monoclinic PdBrCl in P2_1/c; an independent-particle absorption spectrum (r2SCAN+rVV10, shifted to HSE06's gap); ε∞ (IPA) 7.28; polarization-dependent absorption edge shift 0.21 eV; theoretical absorption onset relative to the band gap 0.05 eV
orthorhombic tin iodide (SnI2) in Pnma; HSE06; theoretical minimum direct band gap 2.83 eV; vs experimental value: SnI2 (layered 2H-PbI2 type (1T) monolayer, P-3m1): band gap = 2.94 eV (monolayer, film, scanning tunnelling spectroscopy)
rhombohedral sodium lead tin fluoride (Na2PbSnF6) in R3; HSE06; theoretical Eg 4.90 eV
cubic LiSn intermetallic in I2_13; anisotropic Eliashberg theory in PBEsol; critical temperature within the anisotropic Migdal–Eliashberg formalism 3.4 K
LaGaSe2 in R-3m; r2SCAN+rVV10 (remark: without LO-TO splitting); highest optical phonon frequency at Γ 159 cm⁻¹
CaBe2Ge2-type Ni2ThP2; r2SCAN; ΔHf -1.07 eV per atom
trigonal potassium copper sulfide (KCu2S2) in P-3m1; r2SCAN; magnetic moment per atom 0.00 μB per atom
monoclinic cesium lead selenide (Cs2PbSe2) in C2/c; PBE; ΔHf -0.91 eV per atom
cubic rubidium potassium iodide (Rb3KI4) in Pm-3m; G0W0 with spin-orbit coupling; theoretical Eg 6.17 eV
rhombohedral AcNaPo2 in R-3m; HSE06; theoretical Eg 2.05 eV
monoclinic iridium gallium germanide (IrGaGe) in Cm; r2SCAN; magnetic moment per atom 0.00 μB per atom
trigonal Rb6OSe2 in P-3m1; r2SCAN+rVV10; density 3.96 g cm⁻³; decomposition energy (negative if stable) -16 meV per atom; atomization energy per atom 2.70 eV per atom
PdAu2O4 in Cmmm, temperature: 300; PBEsol; 4ph share of the total scattering rate of heat-carrying phonons in a PBEsol phonon BTE calculation at 300 K 8 %; PBEsol BTE phonon MFP at 50% thermal conductivity accumulation at 300 K 94.6 nm
monoclinic NaSbO2 in P2_1; HSE06; theoretical Eg 3.16 eV
cubic Tl3SbS4 in I-43m; r2SCAN+rVV10; static dielectric constant κ 16.8
tetragonal Be2Li2AsP in P4/nmm; r2SCAN; density 2.78 g cm⁻³; decomposition energy (negative if stable) 5 meV per atom; atomization energy per atom 3.45 eV per atom
monoclinic Mg2As2O7 in C2, spin polarization neglected; r2SCAN; ΔHf -2.05 eV per atom
hexagonal KCaCO3F in P-6m2; r2SCAN, for one domain at 0 K; magnitude of the longitudinal piezoelectric coefficient d33 along c 0.0 pC/N
hexagonal barium technetium arsenide (BaTc3As3) in P6_3/m; r2SCAN+rVV10; density 7.26 g cm⁻³; decomposition energy (negative if stable) -98 meV per atom; atomization energy per atom 5.12 eV per atom; density of states at the Fermi level 0.78 per eV per atom
tetragonal PrSbTe in P4/nmm; r2SCAN+rVV10; atomic volume 30.2 Å³ per atom
cubic perovskite MgKCl3; r2SCAN+rVV10; atomic volume 24.1 Å³ per atom
monoclinic palladium platinum telluride (PdPtTe4) in P2/m; r2SCAN+rVV10; solar-weighted absorptance of a planar surface 31 %; localized surface plasmon resonance quality factor −ε1/ε2 at 300 nm 0.22; plasma frequency anisotropy ωp,mid/ωp,max along the principal axes 0.96
cubic barium zinc tungsten oxide (Ba2ZnWO6) in Fm-3m; r2SCAN; ΔHf -2.71 eV per atom
hexagonal scandium osmium telluride (Sc6OsTe2) in P-62m; r2SCAN; magnetic moment per atom 0.00 μB per atom